Compound; Symmetry; Theory; Average volume per atom [Å3/atom]; experiment
Zr2TiN; No. 71; DFT-r2SCAN; 17; -
LiCaN; Pnma; r2SCAN+rVV10; 14; -
Cu2B2Te3S; No. 5; DFT-HSE06; 20; -
TmMgGa; No. 189; r2SCAN+rVV10; 21; volume 21.75 Å³/atom (diffraction)
Mg3Nb6O11; No. 164; DFT-HSE06; 12; volume 11.80 Å³/atom (diffraction)
Pt2CuIn; No. 123; DFT-r2SCAN; 15; -
LaNiIrO6; No. 149; DFT-r2SCAN; 13; -
ZnAs2; P21/c; DFT-r2SCAN; 23; volume 23.29 Å³/atom (diffraction)